LiMgInO3 in Imm2 by DSH → theoretical band gap 5.38 eV
Tl3TaSe4 in I-43m by r2SCAN → theoretical band gap 2.57 eV
K2Pb2S3 in C2/m, monoclinic by PBEsol → theoretical band gap 1.19 eV
MgLaCoAl2 in P4/mmm by PBEsol → theoretical band gap 0.00 eV
Ir4SbAs3Se4 in R3 by N12 → theoretical band gap 1.20 eV
Ta8Ni3C in P422, tetragonal by LDA → theoretical band gap 0.00 eV
Ag2ZnSiO4 in I-4 by HSE06 → theoretical band gap 2.08 eV
BaCdGe in P63/mmc, hexagonal, using the BaAuGe cell parameters by r²SCAN+rVV10 → theoretical band gap 0.00 eV
CdSn2O2Br2 in C2/m, monoclinic by HSE06 → theoretical band gap 2.77 eV
HgIn4Bi4Se in R3m by HISS → theoretical band gap 0.00 eV
CaZnAsCl in R-3m, rhombohedral by rVV10 → theoretical band gap 0.66 eV
ZrTi3Te8 in R-3m, rhombohedral, uniaxially strained by -1.5% along [1-100] by r²SCAN+D3(BJ) → theoretical band gap 0.00 eV
GeBi2Te4 in R-3m, rhombohedral by TASK → theoretical band gap 1.07 eV; vs experiment: band gap = 0.2 eV
GaAl2BP4 in P3m1, trigonal, ε_biax = +1.5% in the (0001) plane, all other strains zero by LDA → theoretical band gap 0.66 eV
CsZnSb in P63/mmc, hexagonal by HSE06 → theoretical band gap 1.08 eV
MgTa2Sn in P4/mmm, tetragonal by HSE06 → theoretical band gap 0.00 eV
TiCoAl in I4mm, tetragonal, -1.5% [001] uniaxial strain, lateral dimensions fixed by MS1 → theoretical band gap 0.00 eV
FeB-type TiSi in Pnma, +1% biaxial strain in the (001) plane by optB86b-vdW → theoretical band gap 0.00 eV; vs experiment: unstrained TiSi (Pnma): band gap = 0 eV (metallic, no gap)
B5N4P in I-4, tetragonal, uniaxially strained by +0.8% along [001] by SOGGA11-X → theoretical band gap 6.19 eV
BaCN2 in R-3m by GW (G0W0@r²SCAN) → theoretical band gap 4.66 eV
TlRhF6 in R-3, rhombohedral by r²SCAN0 → theoretical band gap 4.47 eV
Ag3Al5 in P2/m, monoclinic by HSE12s+SOC → theoretical band gap 0.00 eV
wurtzite-stannite Cu2CdSiS4, uniaxially strained by +1.5% along [010] by M05-2X → theoretical band gap 5.06 eV; vs experiment: unstrained Cu2CdSiS4 (orthorhombic, Pmn21): band gap = 2.45 eV
Ru3RhSn8 in P422, tetragonal, ε_biax = -1% in the (100) plane by r2SCAN → theoretical band gap 0.00 eV
AlSeCl7 in P1, triclinic by r²SCAN0 → theoretical band gap 5.04 eV
TiLiB in Cmcm, orthorhombic by PBEsol → theoretical band gap 0.00 eV
TaVCu6Zn4 in I4/mmm, at 10 GPa by HSE06 (remark: doubtful: it relaxed to a cell whose proportions differ from the given one's by over 8%) → theoretical band gap 0.00 eV
Hf2Ge in I4/mcm, tetragonal, [001]–[110] shear strain: +4.5% by r²SCAN+rVV10 → theoretical band gap 0.00 eV; vs experiment: unstrained Hf2Ge (I4/mcm): band gap = 0 eV (metallic, no gap)
LiH4WNS4 in I-4 by HISS → theoretical band gap 3.11 eV
MgZnS2 in P-4m2, tetragonal, ε_biax = +1% in the (001) plane by PBEsol+D3(BJ) → theoretical band gap 2.43 eV
alpha-PbO, uniaxially strained by +3% along [001] by HSE06 → theoretical band gap 1.99 eV; vs experiment: unstrained PbO (α, P4/nmm): band gap = 1.96 eV (direct)
HfCuSn in F-43m, cubic by HSE06 → theoretical band gap 0.00 eV